At the DFT-PBEsol level, AsCNb$_{2}$ MAX phase shows a bulk elastic modulus of 223 GPa. Experimentally, it has a bulk modulus of 224 GPa (MAX phase).
At the DFT-PBEsol level, trigonal AlCuNi in P3m1 shows a Θ$_{D}$ (elastic) of 428.6 K.
At the DFT-PBEsol level, cubic LuSnZn in F$\bar{4}$3m shows a N(E) within ~0.2 eV of E$_{F}$ of 0.519 states/eV per atom, a mean magnitude of the group velocity on the Fermi surface of 6.415 10⁵ m/s, an isotropic shear modulus μ (Hill approximation) of 27.02 GPa, a Hill Young's modulus E$_{H}$ of 71.61 GPa, a C11 of 118.0 GPa and a C12 of 43.47 GPa.
At the DFT-PBEsol level, AlPN2 in P-4m2 shows a calculated band gap of 0.00 eV.
At the DFT-PBEsol level, Cs2GeH6 in Fm-3m shows a calculated band gap of 1.39 eV.
According to DFT-HSE06, hexagonal vanadium(II) selenide in P6$_{3}$/mmc (remark: not the ground state) has a largest atomic spin magnetic moment of 2.469 μ_B.
At the DFT-r2SCAN level, body-centered tetragonal indium metal shows a basal-plane ρλ of 6.802 10⁻¹⁶ Ω m² and a bulk resistivity × MFP, c direction of 7.761 10⁻¹⁶ Ω m².
According to DFT-PBEsol, trigonal CMoW in P3m1 has a Θ$_{D}$ (elastic) of 508.8 K.
According to DFT-PBEsol, rock-salt LiBr in Fm-3m has a bulk elastic modulus of 29 GPa. As measured, it has a bulk modulus of 23.8 GPa (rocksalt, 293 K).
At the DFT-r2SCAN level, cristobalite-type BAsO4 in I-4 (+0.5% biaxial strain in the (001) plane) shows a cell parameter a of 4.518 angstrom, a lattice parameter c of 6.796 angstrom, a mass density of 3.585 g/cm^3, an avg. NN distance r$_{NN}$ of 1.508 angstrom, a shortest B–X distance (X in the first shell) of 1.471 angstrom and a longest B bond length in the first coordination shell of 1.471 angstrom. Experiment gives unstrained BAsO4 (I-4) a = 4.458, c = 6.796 Å and a density of 3.64 g/cm³.
According to MACE-MPA-0+D3(BJ) (machine-learned potential), zincblende cadmium(II) selenide has an average volume per atom of 28.9 Å³/atom. Experimentally, CdSe (P63mc) has a volume of 28.05 Å³/atom (diffraction).
At the PET-OMat-S+D3(BJ) (machine-learned potential) level, half-Heusler GePdTi (under 20 GPa pressure) shows a κ$_{l}$,avg (300 K) of 39.58 W/(m·K) and a direction-averaged lattice contribution to the thermal conductivity at room temperature with every element isotopically pure of 42.33 W/(m·K).
According to DFT-r2SCAN, cubic V$_{3}$Zr in Fm$\bar{3}$m (remark: doubtful: it includes the strain energy of another functional's geometry) has a formation enthalpy of 0.22 eV atom⁻¹.
At the DFT-PBEsol level, trigonal BGaNP in P3m1 (under biaxial strain of +3% in the (0001) plane) shows a bulk elastic modulus of 134 GPa.
At the PBE+SOC level, Nb2CSn MAX phase in P63/mmc shows a N(E) within ~0.2 eV of E$_{F}$ of 0.432 states/eV per atom.
According to DFT-PBEsol, NaCl-type hafnium(IV) carbide (remark: without LO-TO splitting) has a top zone-centre optical mode of 450 cm-1.
At the rSCAN level, delafossite CuO$_{2}$Rh in R$\bar{3}$m shows a hole effective mass (harmonic mean over directions) of 2.078 mₑ.
At the DFT-r2SCAN level, cubic KLi$_{2}$Sb in Fm$\bar{3}$m shows an effective mass of electrons of 0.47 mₑ.
According to DFT-r2SCAN, dicesium tin hexaiodide double perovskite has a bulk elastic modulus of 10 GPa.
According to DFT-PBE, cubic carbon in Fd$\bar{3}$m (under 12 GPa pressure) has a calculated band gap of 4.24 eV. In experiments on C (diamond, Fd-3m) at ambient pressure, the band gap is 5.33 eV.
According to DFT (LDA), cubic HfRu$_{3}$ in Pm$\bar{3}$m has a calculated band gap of 0.00 eV.
At the DFT-r2SCAN level, CoO$_{2}$Pt delafossite shows a direction-averaged Drude plasma frequency of 4.910 eV, an intraband plasma energy for polarisation parallel to the basal plane of 6.013 eV, an ω$_{p}$ ∥ c of 0.120 eV, a ρ$_{0λ}$ averaged over transport directions of 22.09 10⁻¹⁶ Ω m², a basal-plane ρλ of 14.73 10⁻¹⁶ Ω m² and a bulk resistivity × MFP, c direction of 37290 10⁻¹⁶ Ω m².
At the DFT-PBEsol level, gallium(III) antimonide ([001] axis strained uniaxially by +1%) shows a bulk elastic modulus of 50 GPa. As measured, unstrained GaSb (zincblende, F-43m) has a bulk modulus of 56 GPa.
At the DFT (LDA) level, rorisite (CaClF) (under 6 GPa pressure) shows an average volume per atom of 15.0 Å³/atom. Experiment gives CaClF (P4/nmm) at ambient pressure a volume of 17.23 Å³/atom (diffraction).